{"formula": "HgSc2Se4", "sg": "Fd-3m, No. 227", "xc": "r2SCAN", "incompressibility [GPa]": 63}
{"formula": "NdO(OH)", "sg": "P21", "xc": "r2SCAN+rVV10", "incompressibility [GPa]": 92}
{"formula": "Ti3C2N", "sg": "Immm", "xc": "r2SCAN", "incompressibility [GPa]": 276}
{"formula": "Rh2Ir", "sg": "P63/mmc, No. 194", "xc": "PBEsol", "incompressibility [GPa]": 327}
{"formula": "W4Re3CN2", "sg": "P-6m2, No. 187", "xc": "r2SCAN", "incompressibility [GPa]": 389}
{"formula": "BaRuIrB2", "sg": "I-4m2, No. 119", "xc": "r2SCAN", "incompressibility [GPa]": 97}
{"formula": "Cu4S5", "sg": "I-42m", "xc": "r2SCAN+rVV10", "incompressibility [GPa]": 97}
{"formula": "CoAlSi6", "sg": "R-3, No. 148", "xc": "r2SCAN", "incompressibility [GPa]": 125}
{"formula": "Ti3Cr2Ge3", "sg": "P63/mcm, No. 193", "xc": "PBEsol", "incompressibility [GPa]": 173}
{"formula": "CaDy3Ni6P6O2", "sg": "P4mm, No. 99", "xc": "r2SCAN", "incompressibility [GPa]": 126}
{"formula": "V3O4", "sg": "I-43m", "xc": "r2SCAN", "incompressibility [GPa]": 124}
{"formula": "TiSnO4", "sg": "Pmma, No. 51", "xc": "r2SCAN+U", "incompressibility [GPa]": 182}
{"formula": "TlSbS2", "sg": "P-1, No. 2", "xc": "r2SCAN", "incompressibility [GPa]": 19}
{"formula": "π-SnSe", "xc": "r2SCAN", "incompressibility [GPa]": 20, "lab value": "SnSe (alpha-SnSe, GeS type, orthorhombic Pnma): bulk modulus 31.1 GPa (synchrotron powder XRD in DAC)"}
{"formula": "ThSiH2", "sg": "P3m1, No. 156", "xc": "r2SCAN", "incompressibility [GPa]": 85}
{"formula": "MgAl2Te4", "sg": "Amm2", "xc": "r2SCAN+rVV10", "incompressibility [GPa]": 33}